First-principles data

r2SCAN run on trigonal MgSrO₂ (P3₁21) finished: modulus of rigidity (G) = 42 GPa, Young's modulus E = 110 GPa
r²SCAN+rVV10 run on monoclinic Sc₂Te (C2/m) finished: modulus of rigidity (G) = 36 GPa, Young's modulus E = 91 GPa
r2SCAN run on tetragonal SnCu₂Y₂ (P4/mbm) finished: modulus of rigidity (G) = 37 GPa, Young's modulus E = 96 GPa
r²SCAN+rVV10 run on diaspore (AlO(OH)) (Pnma) finished: modulus of rigidity (G) = 124 GPa, Young's modulus E = 296 GPa [measured: shear modulus = 117.2 GPa (by Brillouin spectroscopy, on a single crystal)]
r²SCAN+rVV10 run on monoclinic InSeS (P2₁/c) finished: modulus of rigidity (G) = 18 GPa, Young's modulus E = 47 GPa
PBEsol run on rhombohedral WTi₉Sc₈B₃₆ (R-3m) finished: modulus of rigidity (G) = 249 GPa, Young's modulus E = 556 GPa
r2SCAN run on La3Cu9Al2 (Immm) finished: modulus of rigidity (G) = 30 GPa, Young's modulus E = 79 GPa
r2SCAN run on LaYO2(O2) (Cm) finished: modulus of rigidity (G) = 57 GPa, Young's modulus E = 152 GPa